Within r2SCAN meta-GGA, SiGe [Cm] (on the lattice of SiSn) (remark: doubtful: the gap is so narrow that the bands may be crossed or inverted) is found to have a computed minimum vertical band gap of 0.222 eV.

Within WC, BaSc2FeO6 [R-3] is found to have an electronic density of states near the Fermi level (within about 0.2 eV) of 0.539 states/eV per atom, a near-EF spin polarization of -100 % and a largest local magnetic moment (spin contribution) of 1.620 μB.

C4OS5 [Pc] (at 4 gigapascals) was studied in rVV10, where its volume equals 15.3 Å³ per atom. When C4OS5 (Pc) at ambient pressure is measured, the volume is 18.66 Å³/atom (294 K, diffraction).

Nb3Ta2W3 [Immm] was studied in GGA-PBEsol, where its electronic density of states near the Fermi level (within about 0.2 eV) equals 0.823 states/eV per atom, its Hill-averaged shear modulus GH equals 69.16 GPa, its Young's modulus (Voigt–Reuss–Hill average) equals 188.9 GPa, its Poisson's ratio (Hill) equals 0.366, its polycrystalline longitudinal sound velocity equals 4.703 km s⁻¹ and its transverse sound velocity vt of the polycrystalline aggregate equals 2.164 km s⁻¹.

Within HSE06 hybrid DFT, Mg2Zn3Te2O3 [P1] is found to have a volume of 17.4 Å³ per atom.

Within HSE06 hybrid DFT, Ba2AlSnAs [P21/m] is found to have a computed band gap of 0.47 eV.

palmierite-type barium orthovanadate was studied in GGA-PBEsol, where its median optical transition energy equals 7.429 eV.

NpPd2Ge2 [I4/mmm] was studied in MACE-MPA-0 (machine-learned potential), where its volume equals 18.6 Å³ per atom.